We ran PET-OMat-S (machine-learned potential) on ZrTaC2 (space group P4/mmm) (superlattice, 1/1 stacking) and found that its atomic volume is 12 Å³ per atom.

We ran PBEsol on TaNbAg2 (space group P4/mmm) (on the lattice of TaNbRu2) and found that its calculated Eg is 0.0 eV.

When K2CdCl4 (space group I4/mmm) is calculated with vdW-DF2, the softest optical mode frequency at q = 0 (negative if unstable) is -35.83 cm⁻¹.

When Ca2AsBr (space group R-3m) is calculated with PBEsol+D3, the softest optical mode frequency at q = 0 (negative if unstable) is 82.73 cm⁻¹.

When SrMg2Si2 (space group P-3m1) is calculated with PET-OMAD-S (machine-learned potential), the VRH shear modulus G is 12.55 GPa, the modulus of elasticity (Hill average) is 34.02 GPa, the c11 is 58.18 GPa, the c12 is 36.57 GPa, the c13 is 32.40 GPa and the c33 is 41.75 GPa.

We ran HSE06@PBE on wurtzite ZnO ((0001)-plane biaxial strain: -0.75%) and found that its calculated Eg is 2.6 eV. Measurements on unstrained ZnO (P63mc) find a band gap of 3.37 eV (300 K).

We ran PBEsol on Mg2GeO4 (space group Fd-3m) ((001)-plane biaxial strain: +0.75%) and found that its atomic volume is 10 Å³ per atom. As measured, unstrained Mg2GeO4 (Fd-3m) has a volume of 10.01 Å³/atom (diffraction).

We ran r²SCAN on 1T-PdTe2 and found that its softest optical mode frequency at q = 0 (negative if unstable) is 71.69 cm⁻¹, its basal-plane resistivity due to electron-phonon scattering at 300 K is 22.27 uOhm cm, its phonon resistivity ρph parallel to c at T = 300 K is 26.72 uOhm cm, its electron-phonon coupling constant λ is 0.573 and its mean free path of electrons at 300 K is 6.760 nm. Experimentally, it has a resistivity of 70 μΩ cm (CdI2-type, single crystal, in the basal plane, 300 K, electrical transport), a resistivity of 60 μΩ cm (CdI2 type, ceramic, 300 K, electrical resistivity) and an electron–phonon coupling constant of 0.59 (polycrystal, by McMillan's formula, McMillan formula with mu* = 0.13).

When CsCl-type LuAu is calculated with PBE, the density of electronic states g(E) within roughly 0.2 eV on either side of the Fermi level is 0.496 states/eV per atom and the average electron speed at the Fermi level is 7.144 10⁵ m/s.

When delafossite CuAlO2 (space group R-3m) (at 12 GPa) is calculated with vdW-DF, the atomic volume is 10 Å³ per atom. When CuAlO2 (R-3m) at ambient pressure is measured, the volume is 10.04 Å³/atom (diffraction).

When cubic BaF2 (space group Fm-3m) (2 GPa) is calculated with PET-OMAD-S+D3(BJ) (machine-learned potential), the directionally averaged lattice thermal conductivity κL at 300 K is 10.51 W m⁻¹ K⁻¹ and the average lattice thermal conductivity of the isotopically pure crystal at 300 K is 10.55 W m⁻¹ K⁻¹. In experiments on BaF2 (Fm-3m) at ambient pressure, the thermal conductivity is 12 W/(m K).

We ran PBEsol on SnSi7 (space group R3m) and found that its VRH shear modulus G is 46.75 GPa, its modulus of elasticity (Hill average) is 117.8 GPa, its c11 is 144.8 GPa, its c12 is 54.78 GPa, its c13 is 42.03 GPa and its c33 is 170.6 GPa.